Computed values

Tl₂Al₅ [C2/m]
functional: PBEsol
density of states within about 0.2 eV of the Fermi energy: 0.388 states/eV per atom

ZnGeN₂ [P-6m2], at 4 GPa
functional: r2SCAN+D3(BJ)
density of states within about 0.2 eV of the Fermi energy: 0.307 states/eV per atom

As [Pm-3m]
functional: LDA
remark: doubtful
density of states within about 0.2 eV of the Fermi energy: 0.395 states/eV per atom

Nb3Ga2 [P4/mbm]
functional: PBEsol
density of states within about 0.2 eV of the Fermi energy: 0.395 states/eV per atom

Ti5C2N3 [I4/mmm], -3% uniaxial strain along [001]
functional: PBE
density of states within about 0.2 eV of the Fermi energy: 0.348 states/eV per atom
strain energy: 15.88 meV/atom
σ_uniaxial (tensile > 0): -17.96 GPa

AuIn₂ [P-3m1]
functional: r²SCAN
density of states within about 0.2 eV of the Fermi energy: 0.364 states/eV per atom
⟨v_F⟩: 11.55 10⁵ m/s
Voigt–Reuss–Hill shear modulus: 10.48 GPa
polycrystalline Young's modulus (Hill): 29.24 GPa
c11: 50.05 GPa
c12: 35.43 GPa

Zr4CN3 [Cmmm]
functional: SCAN
density of states within about 0.2 eV of the Fermi energy: 0.276 states/eV per atom

CoNiZnSn [P4mm], +2.4% biaxial strain in the (001) plane, other dimensions held
functional: LDA
density of states within about 0.2 eV of the Fermi energy: 0.707 states/eV per atom
spin polarisation in the vicinity of the Fermi level: 2.03 %
largest atomic spin magnetic moment: 0.565 μB

CuS, isolated sheet
functional: PBE
density of states within about 0.2 eV of the Fermi energy: 1.088 states/eV per atom

MnB₂ [P6/mmm]
functional: BLYP
remark: not the ground state
density of states within about 0.2 eV of the Fermi energy: 0.368 states/eV per atom
⟨v_F⟩: 4.276 10⁵ m/s
spin polarisation in the vicinity of the Fermi level: 3.60 %
largest atomic spin magnetic moment: 1.889 μB
measured: ordered moment = 2.6 μB (powder, for Mn, neutron diffraction)

LiCdH2 [P4/mmm], at 2.5 GPa
functional: r2SCAN+D3(BJ)
density of states within about 0.2 eV of the Fermi energy: 0.157 states/eV per atom
⟨v_F⟩: 9.424 10⁵ m/s

NbRu [Cmmm]
functional: PW91
density of states within about 0.2 eV of the Fermi energy: 1.196 states/eV per atom
⟨v_F⟩: 4.524 10⁵ m/s

MoNbS₂Se₂ [P3m1], on the lattice of MoReS2Se2
functional: LDA
density of states within about 0.2 eV of the Fermi energy: 0.506 states/eV per atom

δ-AuSn
functional: MS2
density of states within about 0.2 eV of the Fermi energy: 0.325 states/eV per atom
⟨v_F⟩: 11.55 10⁵ m/s

SnPb₃C₂Ge₂ [P3m1]
functional: PBE
density of states within about 0.2 eV of the Fermi energy: 0.241 states/eV per atom

TiNb₄CN₄ [C2/m], +1% uniaxial strain along [100]
functional: LDA
density of states within about 0.2 eV of the Fermi energy: 0.413 states/eV per atom
strain energy: 1.189 meV/atom
σ_uniaxial (tensile > 0): 3.446 GPa